1. TaTi3Si4 in Pmmm: PW91 (remark: doubtful: it includes the strain energy of another functional's geometry) formation energy -0.4 eV/atom
2. NiAs-type NiTe in P63/mmc, #194: vdW-DF-C09 volume 18 Å³/atom; vs observed: volume = 18.15 Å³/atom (diffraction)
3. FeMnNiPt in Pmmm, #47: PBE net magnetic moment 1.8 μB/atom
4. ordered GeS0.5Se0.5, two-dimensional (2D) nanosheet, biaxial in-plane strain ε = +1%: rev-vdW-DF2 electron affinity 3.5 eV
5. RbS2Y in R-3m, #166: GW (G₀W₀@PBE) theoretical smallest direct gap 4.472 eV
6. Ba4O12SnZr3 in P4/mmm, #123, (001)-plane biaxial strain: +1%: vdW-DF-cx mean electron effective mass 0.58 m_e
7. Nb2S3Se in P-3m1: PBE+D3(BJ) formation energy -1.1 eV/atom
8. Cs2Pb2I3Br3 in Pmm2: revPBE mean electron effective mass 0.43 m_e
9. cubic BaO3Zr: GW (G₀W₀@PBE) theoretical smallest direct gap 4.928 eV; vs observed: smallest direct gap = 4.86 eV (cubic perovskite, UV-visible transmittance)
10. ordered Sc0.25Al0.75N in Pm-3m, #221, +1% axial strain in the [110] direction: PBEsol density 4.086 g/cm³, mean distance to the nearest neighbour 2.086 Å, shortest distance from Al to its first shell of neighbours 2.086 Å, longest distance from Al to its first shell of neighbours 2.105 Å, mean transverse strain -0.165 %
11. CGe2Nb2Sn in I-4m2, #119: PET-OMAD-S (machine-learned potential) bulk modulus 72 GPa
12. Hf2TiC3 in P-3m1, +1.5% biaxial strain in the (0001) plane: PET-OMAD-S (machine-learned potential) volume 12 Å³/atom
13. L21 AlMn2V: PBEsol (remark: doubtful) lattice constant a 5.741 Å, density 6.592 g/cm³, mean distance to the nearest neighbour 2.486 Å; vs observed: a = 5.875 Å (L21)
14. Cl2Fe in P42/mnm, #136: PBE (remark: not the ground state) spin polarisation near the Fermi level -100 %, largest spin moment on one atom 3.539 μB; vs observed: Cl2Fe (hexagonal, R-3m): ordered moment = 4.4 μB (for Fe, neutron diffraction)
15. PdPtSi in P-62m, #189, (0001)-plane biaxial strain: -1.5%: SevenNet-l3i5 (machine-learned potential) energy relative to the unstrained cell 3.770 meV/atom, mean in-plane stress, positive in tension -2.779 GPa
16. MnNbO4 in Cmmm, #65: PBE (remark: not the ground state) formation energy -2.4 eV/atom
17. AlKSTe in Pmm2, #25: revPBE formation energy -0.9 eV/atom
18. Al2B2N3P in Pmm2, #25: HSE06@PBE theoretical smallest direct gap 1.998 eV
19. BiMnS3 in C2/m, #12, (010)-plane biaxial strain: +2.25%, cell clamped out of plane: rev-vdW-DF2 (remark: doubtful) hole mass (harmonic mean over directions) 0.888 m_e
20. InB2P3 in R3: PBEsol hole mass (harmonic mean over directions) 0.337 m_e
21. AlInPSb in Pmm2, #25, (010)-plane biaxial strain: -0.75%: PBE energy relative to the unstrained cell 1.285 meV/atom, mean in-plane stress, positive in tension -0.840 GPa
22. PbSi7 in Pm, #6: PBEsol shear modulus (Hill average) 42.74 GPa, Young's modulus (Hill average) 108.6 GPa, Poisson's ratio (Hill average) 0.271, longitudinal speed of sound in a polycrystal 5.961 km/s, transverse speed of sound in a polycrystal 3.343 km/s, elastic Debye temperature 395.8 K
23. Co4ScSi in P-6m2, #187, (0001)-plane biaxial strain: -1.2%: PBEsol net magnetic moment 0.6 μB/atom
24. Mn2O6Pt in P42/mnm, #136: r2SCAN theoretical gap between filled and empty bands at the mesh's k-points, which can be wider than the band gap (0 if under 0.1 eV) 0.00 eV